Compound & Space group & Case & Method & Remark & Result & measured \\
\hline
TiMoS2Se2 & P-6m2 & - & LDA & - & cell volume per atom 18 Å^3/atom & - \\
Cd₆SeTe₅ & No. 146 & - & r2SCAN+D3(BJ) & doubtful: it includes the strain energy of another functional's geometry & enthalpy of formation -0.6 eV atom⁻¹ & - \\
ordered In₀.₅Al₀.₅As₀.₂₅Sb₀.₇₅ & No. 25 & - & TM & - & cell volume per atom 30 Å^3/atom & - \\
La2AsBi & R-3m & - & GGA-PBEsol & - & bulk modulus K 61 GPa & - \\
AgCdInS₃ & No. 8 & - & r²SCAN & - & min. optical phonon freq. at Γ (imag. as negative) 32.53 1/cm & - \\
Pt₅GaP & No. 123 & at the lattice parameters of Pt₅SnP & PET-OMat-S (machine-learned potential) & - & min. optical phonon freq. at Γ (imag. as negative) 42.63 1/cm & - \\
TaNbNi & No. 69 & - & r²SCAN & - & density 11.86 g/cm^3; mean nearest-neighbour (NN) spacing 2.561 Å; cell parameter a 4.849 Å; unit-cell edge length b 8.679 Å; cell parameter along the c axis 8.851 Å; average of the 10 shortest interatomic distances from the Ni site 2.588 Å & - \\
MgHfN₂ & No. 166 & P = 2.5 GPa & PBEsol on HSE06 bands + spin-orbit coupling & - & spherically averaged electron mobility μn (300 K) 303.1 cm² V⁻¹ s⁻¹; electron mobility (⊥ c, 300 K) 311.2 cm² V⁻¹ s⁻¹; electron mobility μe in the c direction at 300 K 286.9 cm² V⁻¹ s⁻¹; isotropically averaged hole mobility (T = 300 K) 100.0 cm² V⁻¹ s⁻¹; hole mobility in the ab plane at 300 K 120.4 cm² V⁻¹ s⁻¹; mobility of holes in the c direction at 300 K 59.16 cm² V⁻¹ s⁻¹ & - \\
LiRuCl₆ & No. 2 & - & GGA-PBEsol & - & calculated band gap Eg 0.2 eV & - \\
ErSeF & No. 129 & - & HSE12s & - & net magnetic moment μ 1.0 μB per atom & - \\
AgC₂N₃ & No. 63 & - & SOGGA & - & calculated band gap Eg 3.0 eV & - \\
Ca₂MgTe₃ & No. 164 & - & r²SCAN & - & cell volume per atom 30 Å^3/atom & - \\
Cs₂PbF₂Cl₂ & No. 139 & - & r²SCAN & - & enthalpy of formation -2.4 eV atom⁻¹ & - \\
LaO2 & C2/m & - & rSCAN & - & calculated minimum direct energy gap 4.098 eV & - \\
Mo₆Mn₄CoPd & No. 139 & at the lattice parameters of V₆Mn₄CoPd & r²SCAN & doubtful & mean nearest-neighbour (NN) spacing 2.577 Å; mean first-shell distance ⟨R⟩ for the Mo site 2.711 Å & - \\
BaCaAs2 & P-6m2 & +2% uniaxial strain along [1-100] & r²SCAN & - & cell volume per atom 32 Å^3/atom & - \\
ZrGeO₄ & No. 65 & - & LDA & - & enthalpy of formation -2.8 eV atom⁻¹ & - \\
scheelite-type CaMoO4 & I41/a & +1.5% uniaxial strain along [110] & PET-OMAD-S (machine-learned potential) & - & min. optical phonon freq. at Γ (imag. as negative) 106.0 1/cm & - \\
ordered InP₀.₂Sb₀.₈ & No. 82 & - & LDA & - & cell volume per atom 31 Å^3/atom & - \\
Sc₂S₂Te & No. 71 & +4.5% (100) biaxial strain, out-of-plane dimension fixed & GGA-PBEsol & - & min. optical phonon freq. at Γ (imag. as negative) 51.11 1/cm & - \\
Ga₃PAs₂ & No. 119 & - & LDA & - & cell volume per atom 22 Å^3/atom & - \\
Pb₃Zr₂HfO₉ & No. 156 & - & GGA-PBEsol & - & min. optical phonon freq. at Γ (imag. as negative) 30.15 1/cm; mean high-frequency relative permittivity 5.977; direction-averaged n(0) 2.445; birefringence (ne − no) -0.055 & - \\
NbPt₂ & No. 71 & +3% [100]/[001] shear strain & PET-OMAD-S (machine-learned potential) & without LO-TO splitting & highest optical phonon frequency at Γ 198 1/cm & - \\
L12 Pt3Ag & Pm-3m & -0.8% uniaxial strain along [001] & GGA-PBEsol & - & cell volume per atom 15 Å^3/atom & unstrained Pt3Ag (Pm-3m): volume 14.83 Å³/atom (diffraction) \\